Cr5Co10In4Bi intermetallic (No. 166) by PBE => unit-cell parameter a 4.249 Å, lattice constant c 52.10 Å
Zr3Mo2AlN6 (zirconium molybdenum aluminum nitride) (No. 156), +3% uniaxial deformation along [0001] by PBEsol => unit-cell parameter a 2.943 Å, lattice constant c 17.38 Å, density 7.344 g/cm^3, average distance from each atom to its closest neighbor 2.192 Å, minimum distance from N to its nearest neighbors 2.027 Å, distance from nitrogen to the furthest atom in its first coordination sphere 2.334 Å
LaAu intermetallic (No. 63) by PBEsol => unit-cell parameter a 3.941 Å, lattice constant b 11.36 Å, lattice constant c 4.749 Å, density 10.49 g/cm^3, average distance from each atom to its closest neighbor 3.104 Å, minimum distance from Au to its nearest neighbors 3.069 Å; vs experimental value: a = 3.95, b = 11.2, c = 4.78 Å (on the paper's own axes)
KLaTiO4 (potassium lanthanum titanium oxide) (No. 129), -0.8% (001) biaxial strain by r2SCAN => unit-cell parameter a 3.808 Å, lattice constant c 13.62 Å, density 4.872 g/cm^3, average distance from each atom to its closest neighbor 2.118 Å, minimum distance from La to its nearest neighbors 2.357 Å, distance from lanthanum to the furthest atom in its first coordination sphere 2.738 Å; vs experimental value: unstrained KLaTiO4 (P4/nmm): a = 3.842, c = 13.47 Å (298 K, X-ray powder diffraction)
HfMoN2 (hafnium molybdenum nitride) (No. 187) by PBE => unit-cell parameter a 3.005 Å, lattice constant c 5.564 Å, density 11.54 g/cm^3, average distance from each atom to its closest neighbor 2.202 Å
CdZn2O3 (cadmium zinc oxide) (No. 36), +2% (001) biaxial strain by PBE => unit-cell parameter a 3.447 Å, lattice constant b 18.18 Å, lattice constant c 5.376 Å, density 5.739 g/cm^3, average distance from each atom to its closest neighbor 2.047 Å, minimum distance from O to its nearest neighbors 1.992 Å
GeSiO4 (No. 65), +1.6% (001) biaxial strain by PBEsol => unit-cell parameter a 6.159 Å, lattice constant b 6.227 Å, lattice constant c 2.761 Å, density 5.166 g/cm^3, average distance from each atom to its closest neighbor 1.819 Å, minimum distance from Si to its nearest neighbors 1.795 Å
MgZnO2 (magnesium zinc oxide) (No. 38) by PBEsol => unit-cell parameter a 4.244 Å, lattice constant b 4.245 Å, lattice constant c 12.72 Å, density 5.291 g/cm^3, average distance from each atom to its closest neighbor 2.110 Å, shortest interatomic distance involving Zn 2.122 Å
TlFeSn2O6 (thallium iron tin oxide) (No. 99) by PBE+U => unit-cell parameter a 5.420 Å, lattice constant c 5.079 Å
SnGeSTe (No. 160) by r2SCAN+rVV10 => unit-cell parameter a 4.123 Å, lattice constant c 21.31 Å, density 5.573 g/cm^3, average distance from each atom to its closest neighbor 2.767 Å, minimum distance from Sn to its nearest neighbors 2.720 Å, distance from tin to the furthest atom in its first coordination sphere 2.720 Å
β-Sn3N4 by PBEsol => unit-cell parameter a 8.831 Å, lattice constant c 3.436 Å, density 5.898 g/cm^3, average distance from each atom to its closest neighbor 2.030 Å, minimum distance from Sn to its nearest neighbors 2.025 Å, distance from tin to the furthest atom in its first coordination sphere 2.063 Å; vs experimental value: Sn3N4 (γ, spinel, Fd-3m): density = 7.42 g/cm³
LiNbCl6 (lithium niobium chloride) (No. 148), -0.8% uniaxial deformation along [0001] by PBEsol => unit-cell parameter a 6.167 Å, lattice constant c 16.61 Å, density 2.847 g/cm^3, average distance from each atom to its closest neighbor 2.376 Å, minimum distance from Nb to its nearest neighbors 2.351 Å, distance from niobium to the furthest atom in its first coordination sphere 2.351 Å